Calculated properties

HSEsol gives rock-salt BaTe [Fm-3m] a calculated direct gap E_g,dir of 2.691 eV. DFT (r2SCAN) gives 10H-SiC [P3m1] (+2% uniaxial strain along [1-100], other dimensions held) an electron effective mass of 0.47 mₑ. Measurements on unstrained SiC (α, P63mc) find an electron mass of 0.6 m_e (averaged effective mass). DFT (r2SCAN) predicts that Sr3Ru2O5Br2 [I4/mmm] ((001) in-plane biaxial strain of +3%) has a density of states N(E) averaged over approximately E_F ± 0.4 eV of 0.549 states/eV per atom. PBE+D3(BJ) predicts that Sn4S7Se [Cm] (-2% [001] uniaxial strain) has an a-axis length of 13.34 Å, a unit cell dimension b of 3.708 Å, a lattice parameter c of 12.52 Å, a D_calc of 4.736 g/cm^3, a mean nearest-neighbour (NN) spacing of 2.569 Å and a minimum first-shell distance around Se of 2.675 Å. DFT (PBEsol) predicts that a two-dimensional crystal of InCl3 (remark: doubtful) has a harmonic mean of the directional hole effective masses of 1.429 mₑ. DFT (r2SCAN) gives ReSTe [Pm] (remark: doubtful: it includes the strain energy of another functional's geometry) a ΔH_f of -0.17 eV per atom. PBE+D3(BJ) predicts that 4Hb-TaSe2 [P63/mmc] (-2.4% biaxial strain in the (0001) plane) has a density of states N(E) averaged over approximately E_F ± 0.4 eV of 0.503 states/eV per atom, a strain energy per atom of 15.16 meV per atom and a mean in-plane stress σ_∥ (positive = tensile) of -5.047 GPa. DFT (PBEsol) predicts that cooperite (PtS) ([110], [001] shear strain component = +5.4%) has a strain energy per atom of 4.744 meV per atom and a shear stress component of 1.554 GPa. DFT (PBEsol) gives La4BiSb [Cmmm] (remark: doubtful: it includes the strain energy of another functional's geometry) a ΔH_f of -0.84 eV per atom. DFT (PBE) gives HfVTi2O8 [P422] a D_calc of 6.247 g/cm^3, a mean nearest-neighbour (NN) spacing of 1.924 Å, an a-axis length of 4.989 Å, a lattice parameter c of 4.840 Å and a mean distance d_avg of the 8 nearest atoms from the V site of 2.112 Å. PBE+D3(BJ) gives distorted 1T-NbTe2 ((001) in-plane biaxial strain of +1.6%) a cell volume per atom of 25.4 A^3/atom. In the lab, unstrained NbTe2 (C2/m) shows a volume of 26.20 Å³/atom (diffraction). HSE06@PBE predicts that WMoTe4 [P-6m2] ((0001) in-plane biaxial strain of -0.8%) has a calculated E_g of 1.09 eV.